Computed values

YLuTaNbO8 (space group P2) was studied in HSEsol, where its theoretical minimum direct band gap equals 5.273 eV.
ZnGeO3 ilmenite was studied in r2SCAN+D3(BJ), where its theoretical minimum direct band gap equals 2.874 eV.
Within HSE06@PBE, the tin cadmium oxide Sn3CdO4 (space group C2/m) is found to have a theoretical minimum direct band gap of 1.869 eV.
the copper indium aluminum oxide Cu2InAlO4 (space group P-3m1) ((10-10) in-plane biaxial strain of +2%) was studied in PBE+D3(BJ), where its theoretical minimum direct band gap equals 1.185 eV.
Within HSEsol, a 2D form of PbSb2Te4 is found to have a theoretical minimum direct band gap of 1.252 eV.
As measured, WMoS2Se2 (alloy, P63/mmc) has an optical gap of 1.74 eV (nanostructure, UV-Vis absorbance). WMoS2Se2 (space group P-6m2) (uniaxially strained by +0.5% along [1-100]) was studied in LDA, where its theoretical minimum direct band gap equals 0.844 eV.
In experiments on KI (rocksalt, Fm-3m), the band gap is 6.2 eV. Within HSE06@PBE, CsCl-type KI is found to have a theoretical minimum direct band gap of 4.597 eV.
When HgSe (F-43m) is measured, the band gap is 0.0 eV (zero-gap material). Within SCAN, cinnabar-type HgSe is found to have a theoretical minimum direct band gap of 0.837 eV.
Within r2SCAN, the potassium bismuth hafnium oxide KBiHf2O6 (space group I-42m) is found to have a theoretical minimum direct band gap of 2.878 eV.
When In0.5Ga0.5N (alloy, wurtzite, P63mc) is measured, the band gap is 1.75 eV (film, 295 K, optical absorption). the indium gallium nitride InGaN2 (space group Cm) (uniaxially strained by +3% along [100]) was studied in HSE06@PBE, where its theoretical minimum direct band gap equals 1.132 eV.
Within PBE0@PBE, SiZrO4 (space group R-3m) is found to have a theoretical minimum direct band gap of 4.030 eV.
Within PBEsol, the copper tin molybdenum sulfide Cu6SnMoS8 (space group Pm) ((001) in-plane biaxial strain of -1%) (remark: doubtful: the gap is so narrow that the bands may be crossed or inverted) is found to have a theoretical minimum direct band gap of 0.501 eV.
Experimentally, unstrained ZnSe (wurtzite, P63mc) has a band gap of 2.8 eV (300 K, direct). wurtzite ZnSe (space group P63mc) ((0001) in-plane biaxial strain of +1%) was studied in HSE06@PBE, where its theoretical minimum direct band gap equals 2.133 eV.
Within GW (G0W0@PBE), CsSbP2O8 (space group P-3) is found to have a theoretical minimum direct band gap of 6.114 eV.
Ag5PS4Cl2 (space group Amm2) was studied in HSE06@PBE, where its theoretical minimum direct band gap equals 2.907 eV.
the lead zirconium hafnium oxide Pb2ZrHfO6 (space group P4mm) (with the lattice vectors of Pb2ZrTiO6) was studied in vdW-DF-C09, where its theoretical minimum direct band gap equals 2.627 eV.
Sr2HfZrO6 (space group P21/c) (+0.8% biaxial strain in the (001) plane) was studied in HSE06@PBE, where its theoretical minimum direct band gap equals 5.735 eV.
Measurements on ZnTe (P63mc) find a band gap of 2.3 eV (nanostructure, micro-photoluminescence of single nanowires at room temperature). Within PBE+D3(BJ), wurtzite ZnTe (space group P63mc) is found to have a theoretical minimum direct band gap of 1.298 eV.
Within PBE, the zinc tin oxide ZnSn3O4 (space group P4mm) is found to have a theoretical minimum direct band gap of 1.640 eV.
the magnesium zinc selenide MgZnSe2 (space group R3m) ((0001) in-plane biaxial strain of +0.75%) was studied in HSE06@PBE, where its theoretical minimum direct band gap equals 2.712 eV.
macedonite (PbTiO3) ((110) in-plane biaxial strain of +3%) was studied in r2SCAN, where its theoretical minimum direct band gap equals 2.696 eV.
Within HSE06@PBE, Ca3NP (space group Pm-3m) is found to have a theoretical minimum direct band gap of 1.931 eV.
Within LDA, the tin hafnium titanium oxide Sn3HfTi2O9 (space group Cmmm) (under 2 GPa) is found to have a theoretical minimum direct band gap of 1.425 eV.
the scandium gallium oxide Sc3GaO6 (space group R3) was studied in LDA, where its theoretical minimum direct band gap equals 4.318 eV.
the barium lead arsenide Ba2PbAs2 (space group Cmc21) was studied in r2SCAN, where its theoretical minimum direct band gap equals 0.801 eV.
MgGeSb2 (space group Pna21) ((001) in-plane biaxial strain of +1%) was studied in r2SCANh (remark: doubtful: the step to a band edge, which was taken from another method's bands, may not hold here), where its theoretical minimum direct band gap equals 1.215 eV.
Within HSEsol, Ga4PN3 (space group P-43m) (with the lattice vectors of Al4PN3) is found to have a theoretical minimum direct band gap of 0.710 eV.
TiPBr (space group P3m1) was studied in LDA (VWN), where its theoretical minimum direct band gap equals 1.138 eV.
the tin niobium oxide SnNb2O6 (space group R3) was studied in r2SCAN, where its theoretical minimum direct band gap equals 2.497 eV.
InAlSb2 (space group R3m) (on the lattice of InGaSb2) was studied in PBE, where its theoretical minimum direct band gap equals 0.168 eV.
Within PBE, Si2N2O (space group Cmc21) (uniaxially strained by +2.4% along [100]) is found to have a theoretical minimum direct band gap of 4.934 eV.
Within HSEsol, NaAlTe2 (space group I4/mcm) (+1.5% uniaxial strain along [100]) is found to have a theoretical minimum direct band gap of 1.971 eV.